Computed values

| formula | space group | case | theory | volume [Å³/atom] | experiment |
|---|---|---|---|---|---|
| CsP2RbS6 | Imm2 | - | DFT-HSE06 | 32 | - |
| CoNiAs2 | Pnnm | no spin | DFT-r2SCAN | 14 | - |
| Al5CrLiMo | P4/mmm | no spin | DFT-r2SCAN | 14 | - |
| B3InMg2 | P-6m2 | - | DFT-r2SCAN | 13 | - |
| B2NbPZr | P3m1 | - | DFT-r2SCAN | 13 | - |
| LiAg2Sb | Cmcm | - | DFT-r2SCAN | 21 | - |
| CdSb2Br2 | R-3m | - | r2SCAN+rVV10 | 32 | - |
| AsCsHgRu | P4/nmm | - | DFT-PBEsol | 27 | - |
| SmTh | R-3m | - | DFT-r2SCAN | 33 | - |
| BaIn4Ir | Pmma | - | DFT-r2SCAN | 26 | volume = 25.03 Å³/atom (273 K, diffraction) |
| F5Li2U | Cmmm | - | r2SCAN+U | 11 | - |
| F3NaRa | R-3c | - | r2SCAN+rVV10 | 16 | - |
| silver hexacyanoiridate(III) | Im-3m | - | DFT-r2SCAN | 35 | - |
| silver antimony disulfide | C2/c | - | r2SCAN+rVV10 | 22 | AgSbS2 (Cc): volume = 23.17 Å³/atom (diffraction) |
| Br3LiSr | Cmcm | - | r2SCAN+rVV10 | 26 | - |
| F7LaPbSr | Cm | - | DFT-PBEsol | 15 | - |